Computed values

Within PBEsol, ordered Pb<sub>3</sub>P<sub>0.5</sub>As<sub>1.5</sub> in R-3m (+1.5% biaxial strain parallel to (0001), zero out-of-plane strain) (remark: doubtful: the k-mesh, or the interpolation on it, may be too coarse) is found to have a N(E<sub>F</sub>) of 0.161 states/eV per atom.

Within GW (G₀W₀@PBE), ordered Mg<sub>0.5</sub>Cd<sub>0.5</sub>S<sub>0.5</sub>Se<sub>0.5</sub> in P3m1 (-1.6% (10-10) biaxial strain) is found to have a theoretical E<sub>g</sub>^dir of 2.341 eV.

Within LDA, MnLaSi in P4/nmm (spin polarization neglected) is found to have a density of electronic states g(E) within roughly 0.4 eV on either side of the Fermi level of 1.309 states/eV per atom.

Sr<sub>6</sub>SiN<sub>2</sub>S in P4/mmm was studied in PBEsol, where its theoretical E<sub>g</sub>^dir equals 0.158 eV.

Within r2SCAN, ScY<sub>3</sub>O<sub>6</sub> in R3 (remark: doubtful: it includes the strain energy of another functional's geometry) is found to have an E<sub>f</sub> of -3.87 eV atom⁻¹.

AgRbBrI in R3m was studied in PBE, where its volume per atom equals 36.1 A^3/atom.

Within LDA, Co<sub>7</sub>V<sub>4</sub>Ge<sub>6</sub> in Im-3m (using the Ti<sub>4</sub>Co<sub>7</sub>Ge<sub>6</sub> cell parameters) is found to have a magnetic moment per atom of 0.29 μ_B/atom.

Within PBE, α-WB in I41/amd (-1% biaxial strain in the (001) plane) is found to have a density of electronic states g(E) within roughly 0.2 eV on either side of the Fermi level of 0.298 states/eV per atom.

Within PW91, GaBP<sub>2</sub> in R3m is found to have a B<sub>0</sub> of 100 GPa.

In<sub>3</sub>P<sub>2</sub>As in Cc (+1% uniaxial deformation along [001], cell otherwise fixed) was studied in PBEsol, where its mean nearest-neighbour distance equals 2.565 angstrom, its d<sub>min</sub>(In–first shell) equals 2.548 angstrom and its longest In bond length in the first coordination shell equals 2.634 angstrom.

Within PW91, an atomically thin sheet of VS<sub>2</sub> (under an in-plane biaxial strain of +2.4%) (remark: doubtful) is found to have a density of electronic states g(E) within roughly 0.2 eV on either side of the Fermi level of 0.606 states/eV per atom, a maximum local spin moment of 0.532 μ_B and a strain energy E<sub>s</sub> of 9.709 meV/atom.

Within PET-OMat-S+D3(BJ) (machine-learned potential), In3AlPAs3 in R3m (+1.5% biaxial strain in the (0001) plane, other dimensions held) is found to have a strain energy E<sub>s</sub> of 5.013 meV/atom and an avg. in-plane stress (+ = tension) of 1.996 GPa.

Within GFN1-xTB (tight binding), Ge<sub>11</sub>Si in Cm (+1% biaxial strain parallel to (010), zero out-of-plane strain) is found to have a strain energy E<sub>s</sub> of 2.416 meV/atom and an avg. in-plane stress (+ = tension) of 1.550 GPa.

AuKS<sub>5</sub> in Ibam ([010]–[001] shear strain: +2.4%) was studied in PBEsol (remark: doubtful: the differences between the cells may be largely numerical noise or rounding), where its electron effective mass equals 0.84 m_e.

Within GFN1-xTB (tight binding), Bi<sub>3</sub>SbTe<sub>6</sub> in R3m (-1% (0001) biaxial strain) is found to have a strain energy E<sub>s</sub> of 1.107 meV/atom and an avg. in-plane stress (+ = tension) of -0.600 GPa.

Within HSE06@PBE, beta-Si3N4 in P63/m (+1.5% biaxial strain in the (0001) plane) is found to have a theoretical E<sub>g</sub>^dir of 5.993 eV. In the lab, unstrained Si3N4 (Fd-3m) shows a band gap of 4.85 eV (powder, soft X-ray emission and absorption).